Ba<sub>4</sub>Fe<sub>3</sub>HfO<sub>12</sub> in Im-3, element: Fe / PBEsol+U+V (U and V by linear response) / fundamental gap from Hubbard-corrected PBEsol (PBEsol+U+V): 0.89 eV
TcSBr in I-4m2 / r2SCAN+rVV10 / E<sub>form</sub>: -0.5 eV atom⁻¹
Li<sub>4</sub>NdPt<sub>4</sub> in I4/m / DFT (r2SCAN) / mass density: 11.28 g/cc / N(E<sub>F</sub>): 0.234 per eV per atom
Zn<sub>3</sub>Mn<sub>5</sub>O<sub>8</sub> in C2 / DFT (PBE) / mass density: 4.91 g/cc / energy above the convex hull of competing phases: 44 meV per atom / cohesive energy of the solid: 4.36 eV atom⁻¹ / N(E<sub>F</sub>): 0.07 per eV per atom
Ba<sub>2</sub>Ni<sub>3</sub>Te<sub>2</sub>O<sub>12</sub> in R3 / r2SCAN+U / calculated smallest direct gap: 0.45 eV
CsZrTe2 in P63/mmc / DFT (r2SCAN) / E<sub>form</sub>: -1.2 eV atom⁻¹
ScW<sub>3</sub>OsB<sub>5</sub> in Cmcm / DFT (r2SCAN) / E<sub>form</sub>: -0.5 eV atom⁻¹
CaGe<sub>2</sub> in I4<sub>1</sub>/amd / DFT (r2SCAN) / net magnetization: 0.0 μB/atom
Cs2PbF6 in P-3m1 / hybrid DFT (HSE06) / net magnetization: 0.0 μB/atom
La<sub>2</sub>MnVO<sub>6</sub> in R-3 / r2SCAN+rVV10 / N(E<sub>F</sub>): 0.035 per eV per atom
Tl<sub>2</sub>PbO<sub>2</sub> in Cmcm / r2SCAN+rVV10 / average volume per atom: 22 Å3/atom
LiVTe<sub>2</sub> in C2/m / r2SCAN+rVV10 / average volume per atom: 23 Å3/atom
Na<sub>3</sub>TiCl<sub>6</sub> in P2<sub>1</sub>/c / DFT (PBE) / E<sub>form</sub>: -1.8 eV atom⁻¹
Na3InCl6 in P63/mcm / r2SCAN+rVV10 / average volume per atom: 27 Å3/atom
MgCoB2O5 in P-1 / r2SCAN+U / mass density: 3.55 g/cc / energy above the convex hull of competing phases: 11 meV per atom
2H-NbS2 in P63/mmc / r2SCAN+D4 (remark: the magnetic order is undecided) / net magnetization: 0.3 μB/atom
AgInTe<sub>2</sub> in R-3m / DFT (r2SCAN) / average volume per atom: 27 Å3/atom [measured: AgInTe2 (I-42d): volume 33.02 Å³/atom (diffraction)]
ordered Hf<sub>0.5</sub>Zr<sub>0.5</sub>OF<sub>2</sub> in C2 / DFT (r2SCAN) / net magnetization: 0.0 μB/atom
KNbV<sub>2</sub>O<sub>8</sub> in Pmn2<sub>1</sub>, treated as non-magnetic / r2SCAN+rVV10 / mass density: 3.64 g/cc / cohesive energy of the solid: 6.01 eV atom⁻¹
beta-SrSi<sub>2</sub> in I4<sub>1</sub>/amd / derived from the RPA on formation and cohesion (on PBEsol's orbitals) / energy of formation of the compound per atom of strontium at the RPA level: -1.09 eV
Ba<sub>2</sub>TcO<sub>4</sub> in I4/mmm / DFT (r2SCAN) / net magnetization: 0.0 μB/atom
CaBe<sub>2</sub>N<sub>2</sub> in I4/mcm / an optimally tuned hybrid / calculated E<sub>gap</sub>: 4.2 eV
BiIrS<sub>3</sub> in R-3 / rev-vdW-DF2 / E<sub>form</sub>: -0.3 eV atom⁻¹
Li<sub>5</sub>BiS<sub>4</sub> in R-3m / r2SCAN+D4 / mass density: 3.42 g/cc